| Compound | Symmetry | Case | experiment | Theory | Cell volume per atom [Å3/atom] |
|---|---|---|---|---|---|
| HfTiN<sub>2</sub> | P-6m2, No. 187 | - | - | LDA | 10 |
| alpha-tungsten trioxide | P4/nmm, No. 129 | - | volume = 13.83 Å³/atom (diffraction) | PET-OMat-S (machine-learned potential) | 14 |
| Al4Ag2NbMo | Pmm2 | - | - | PET-MAD-S 1.6 (machine-learned potential) | 16 |
| NiH | Fm-3m | - | - | PBE | 6 |
| arsenic trisulfide (As<sub>2</sub>S<sub>3</sub>) | P-1, No. 2 | - | volume = 24.42 Å³/atom (diffraction) | MACE-MPA-0+D3(BJ) (machine-learned potential) | 24 |
| Zr<sub>3</sub>SiO<sub>8</sub> | Pmmm, No. 47 | - | - | r2SCAN | 10 |
| SnGe<sub>3</sub>Si<sub>2</sub>N<sub>8</sub> | Pm, No. 6 | +2.4% (001) biaxial strain | - | SevenNet-l3i5 (machine-learned potential) | 13 |
| Ge<sub>3</sub>Si | P3m1, No. 156 | - | - | PET-OMAD-S (machine-learned potential) | 22 |